Simulation summary

Task: estimate the DFT (PBE) result for Ga4AsP3 (No. 38).
Answer: calculated direct gap Eg,dir 1.103 eV

Q: What does HSE06@PBE give for ZnPbSSe (No. 156)?
A: The calculated direct gap Eg,dir is 2.162 eV.

Task: estimate the DFT (PBE) result for BaCaHf2O6 (No. 25).
Answer: calculated direct gap Eg,dir 3.913 eV

Task: estimate the SCAN result for Ge4STeSe2 (No. 6).
Answer: calculated direct gap Eg,dir 0.843 eV

Measurements on AlAs (F-43m) find a smallest direct gap of 3.0 eV (approximate).
Task: estimate the HSE06@PBE result for WZ AlAs.
Answer: calculated direct gap Eg,dir 2.490 eV

Q: What does hybrid DFT (HSE06) give for H4MgO2BrCl (No. 8) (on the lattice of H4MnO2BrCl)?
A: The calculated direct gap Eg,dir is 5.620 eV.

Task: estimate the DFT (r2SCAN) result for Ta2S5 (No. 55) (at 3 GPa).
Answer: calculated direct gap Eg,dir 0.863 eV

When MgZnO2 (alloy, P63mc) is measured, the band gap is 4.5 eV (film).
Task: estimate the DFT (LDA) result for MgZnO2 (No. 31) (+1.6% biaxial strain in the (001) plane, other dimensions held).
Answer: calculated direct gap Eg,dir 1.676 eV

Task: estimate the GW (G₀W₀@PBE) result for Al3PAsSb (No. 156).
Answer: calculated direct gap Eg,dir 1.119 eV

Task: estimate the HSEsol result for Sb4Se3Te3 (P-1) (+2% biaxial strain in the (001) plane, other dimensions held).
Answer: calculated direct gap Eg,dir 0.154 eV

When GaAs (F-43m) is measured, the band gap is 1.42 eV (298 K, direct).
Q: What does GW (G₀W₀@PBE) give for GaAs (R-3m)?
A: The calculated direct gap Eg,dir is 1.261 eV.

Q: What does DFT (PBE) give for a sheet of ScSb3SeTe5?
A: The calculated direct gap Eg,dir is 1.126 eV.

Experimentally, unstrained ZnSe0.5Te0.5 (alloy, F-43m) has a band gap of 2.12 eV.
Task: estimate the DFT (PBE) result for Zn2SeTe (No. 156) (+1.5% shear strain between [1-100] and [0001]).
Answer: calculated direct gap Eg,dir 0.554 eV

In the lab, unstrained BaTiO3 (Pm-3m) shows a band gap of 3.41 eV (thermal gap from high-temperature equilibrium conductivity (above 600 C), conductivity minimum vs PO2).
Q: What does PW91+U give for cubic BaTiO3 (Pm-3m) (+1% uniaxial strain along [110], other dimensions held)?
A: The calculated direct gap Eg,dir is 2.124 eV.

Task: estimate the HSE06@PBE result for NaBiO3 (No. 148) (on the lattice of NaNbO3).
Answer: calculated direct gap Eg,dir 3.243 eV

Task: estimate the WC result for NaLaSn2O6 (No. 123).
Answer: calculated direct gap Eg,dir 2.183 eV